| crystal | symmetry | system | experimental value | theory | remark | result |
|---|---|---|---|---|---|---|
| Cs2KVBr6 | Fm-3m | - | - | r2SCAN meta-GGA | - | spin polarization near EF 100 %; max. atomic spin moment ms 1.964 μB |
| Co3AsO8 | R-3m | - | - | r2SCAN-L | - | spin polarization near EF -59.20 %; max. atomic spin moment ms 0.460 μB |
| MgV4Co5 | P4/mmm | - | - | DFT (PBEsol) | - | spin polarization near EF 47.30 %; MAE (positive for easy axis) -0.001 meV atom⁻¹; volumetric magnetocrystalline anisotropy Kmc (positive for easy axis, negative for easy plane) -0.012 MJ/m³; orbital magnetic moment of the most magnetic element 0.028 μB |
| Lu2IrCo | P4/mmm | cell parameters taken from Sc2IrCo | - | DFT (PBEsol) | doubtful | spin polarization near EF 20.48 %; max. atomic spin moment ms 0.329 μB |
| CaV2O4 | Pnma | - | ordered moment = 1.06 μB (CaFe2O4 type, powder, for V, 4.2 K, neutron diffraction) | r2SCAN meta-GGA | - | spin polarization near EF 99.97 %; max. atomic spin moment ms 1.902 μB |
| TiCo4Pt3 | I4/mmm | at 9 GPa | - | DFT (PBEsol) | - | spin polarization near EF -50.73 % |